Task: estimate the r²SCAN+rVV10 result for ErOBr [P4/nmm] (remark: 4f moments left out).
Answer: net moment 0.00 μB per atom

Task: estimate the DFT (r2SCAN) result for SrB4O7 [Pmn21, #31].
Answer: mean electron mass 1.48 electron masses

Q: What does r²SCAN+rVV10 give for La2ThBe3Si3 [P63/mmc]?
A: The volume is 19.9 Å³ per atom.

Q: What does r²SCAN+rVV10 give for Cd7Se6Cl2 [P-4m2, #115]?
A: The calculated excess of a free layer's least direct gap over its band gap is 0.00 eV, the depth of a free layer's highest filled level below the vacuum's is 6.83 eV, the step in the vacuum level across a free layer is 0.00 eV, the calculated excess of a free layer's band gap over the crystal's is 0.12 eV and the net moment of a free layer is 0 μB per nm².

Q: What does r²SCAN+rVV10 give for NaMgAs [P4/nmm, #129]?
A: The calculated Kane energy of the transition across the least direct gap is 7.41 eV.

Task: estimate the r²SCAN+rVV10 result for NaBi [Pm-3m, #221] (no spin).
Answer: energy of formation -0.30 eV per atom
Measurements on NaBi (P4/mmm) find a formation enthalpy of -15.6 kcal/mol (298 K).

Q: What does DFT (r2SCAN) give for LaCu2Si2 [I4/mmm, #139]?
A: The density is 6.23 g/cm³, the energy above competing phases is 168 meV/atom, the cohesive energy is 4.66 eV/atom and the states at Fermi level is 0.40 per eV per atom.

Q: What does optB86b-vdW give for TeSe5 [C2, #5]?
A: The net moment is 0.00 μB per atom.

Task: estimate the DFT (r2SCAN) result for ErNb4C5 [P-1, #2].
Answer: volume 11.9 Å³ per atom

Task: estimate the DFT (r2SCAN) result for Zr14CoNi2Cu17 [P1, #1] (remark: the magnetic order is undecided).
Answer: largest atomic moment 0.73 μB, magnetisation 0.00 T, size of the spin polarisation at Fermi level 4 % and lead of parallel spins over the best other order -1 meV per magnetic atom

Q: What does DFT (r2SCAN) give for MoReRh2 [P4/mmm, #123]?
A: The net moment is 0.00 μB per atom.

Task: estimate the DFT (r2SCAN) result for chalcopyrite CuGaS2 [I-42d].
Answer: density 4.41 g/cm³, energy above competing phases -68 meV/atom and cohesive energy 3.87 eV/atom
In the lab, it shows a density of 4.4 g/cm³ (gallite, calculated from crystal cell).

Q: What does a calculation of effective masses (r²SCAN on HSE06's structure, without spin-orbit coupling) give for ilmenite-type ZnGeO3?
A: The distance from the holes' edge to the other spin's is 0.00 eV.

Q: What does the Bethe-Salpeter equation (on r²SCAN's bands) give for Hg2HfCl6 [C2/m, #12]?
A: The binding energy of the lowest singlet exciton by the Bethe-Salpeter equation is 0.473 eV, the height of the first bright exciton above the lowest singlet is 0.000 meV, the separation of the lowest singlet from the first that isn't dark is 0.000 meV, the total oscillator strength of the first bright exciton is 1.83 per nm³ and the best-polarised oscillator strength of the first bright exciton is 5.5 per nm³.

Task: estimate the DFT-PBEsol result for CaCoB4 [Cmmm, #65].
Answer: resistivity at 300 K of a square wire 8 nm wide 34.5 μΩ cm

Q: What does DD-r²SCANH with spin-orbit coupling give for delafossite CuGaO2 [R-3m, #166]?
A: The calculated band gap is 2.86 eV.
In the lab, CuGaO2 (R-3m) shows a band gap of 2.55 eV (powder, optical absorption).